| Formula | Symmetry | Theory | Remark | Result | measured |
|---|---|---|---|---|---|
| half-Heusler YNiBi | - | r²SCAN | - | Poisson's ratio (Hill average) 0.242; longitudinal speed of sound in a polycrystal 4.264 km/s; transverse speed of sound in a polycrystal 2.488 km/s; elastic Debye temperature 291.6 K | - |
| cubic perovskite BaTiO3 | - | r²SCAN | - | Poisson's ratio (Hill average) 0.229; longitudinal speed of sound in a polycrystal 7.481 km/s; transverse speed of sound in a polycrystal 4.433 km/s; elastic Debye temperature 625.3 K | BaTiO3 (P4mm): Poisson's ratio = 0.3 (ceramic, approximate value), longitudinal speed of sound = 5.65 km/s (293 K, sample density 5.5 g/cm3), transverse speed of sound = 3160 m/s (298 K, poled ceramic, constant D) |
| Al3Co | No. 221 | GGA-PBEsol | - | Poisson's ratio (Hill average) 0.293; longitudinal speed of sound in a polycrystal 7.170 km/s; transverse speed of sound in a polycrystal 3.881 km/s; elastic Debye temperature 544.7 K | - |
| cubic GeTe | No. 225 | r²SCAN | - | Poisson's ratio (Hill average) 0.164; longitudinal speed of sound in a polycrystal 4.224 km/s; transverse speed of sound in a polycrystal 2.678 km/s; elastic Debye temperature 293.7 K | GeTe (R3m): longitudinal speed of sound = 3.3 km/s (polycrystal, resonant ultrasound spectroscopy), transverse speed of sound = 1.8 km/s (polycrystal, resonant ultrasound spectroscopy); GeTe (rhombohedral, R3m): Poisson's ratio = 0.25 (ceramic, 300 K, derived from ultrasonic sound velocities); GeTe (trigonal, distorted NaCl, R3m): Debye temperature = 205 K (calorimetric, three-dimensional Debye fit, 50 K to room temperature) |
| Tl2Te5 | I4/m | GGA-PBEsol | doubtful | Poisson's ratio (Hill average) 0.271; transverse speed of sound in a polycrystal 1.173 km/s; elastic Debye temperature 120.5 K | - |
| cubic CsPbBr3 | - | revPBE+D3(BJ) | - | Poisson's ratio (Hill average) 0.294; longitudinal speed of sound in a polycrystal 2.691 km/s; transverse speed of sound in a polycrystal 1.455 km/s; elastic Debye temperature 138.6 K | - |
| Cs2GeF6 | No. 225 | GGA-PBE | - | Poisson's ratio (Hill average) 0.326; longitudinal speed of sound in a polycrystal 2.434 km/s; transverse speed of sound in a polycrystal 1.237 km/s; elastic Debye temperature 148.5 K | - |
| rock-salt YSb | - | GGA-PBEsol | - | Poisson's ratio (Hill average) 0.264; longitudinal speed of sound in a polycrystal 4.338 km/s; transverse speed of sound in a polycrystal 2.457 km/s; elastic Debye temperature 266.0 K | - |